Simulation summary

Sb2Se2Te (R-3m), +1% biaxial strain in the (0001) plane by PBE+D3(BJ) => cell parameter a 4.150 Å, unit cell dimension c 28.27 Å, density 6.252 g/cm^3, average distance from each atom to its closest neighbor 2.889 Å, distance from tellurium to the closest atom in its first coordination shell 3.140 Å, distance from Te to its farthest first-shell neighbor 3.140 Å; vs experiment: unstrained Sb2Se2Te (tetradymite type, R-3m): a = 4.105 Å
ordered Hf0.25Zr0.75O2 (Pmmm) by DFT (PBE) => cell parameter a 3.606 Å, lattice constant b 5.100 Å, unit cell dimension c 7.213 Å, density 7.261 g/cm^3, average distance from each atom to its closest neighbor 2.207 Å, distance from oxygen to the closest atom in its first coordination shell 2.205 Å
ordered In0.5Al0.5N (R-3m) by DFT (PBE) => cell parameter a 3.103 Å, unit cell dimension c 15.42 Å, density 6.579 g/cm^3, average distance from each atom to its closest neighbor 2.158 Å
kesterite-type Cu2ZnGeSe4, -2.25% biaxial strain in the (001) plane by DFT (PBEsol) => cell parameter a 5.446 Å, unit cell dimension c 11.38 Å, density 5.713 g/cm^3, average distance from each atom to its closest neighbor 2.380 Å, distance from selenium to the closest atom in its first coordination shell 2.365 Å, distance from Se to its farthest first-shell neighbor 2.427 Å; vs experiment: unstrained Cu2ZnGeSe4 (kesterite, I-4): a = 5.603, c = 11.045 Å; unstrained Cu2ZnGeSe4 (tetragonal): density 5.52 g/cm³ (calculated from X-ray cell)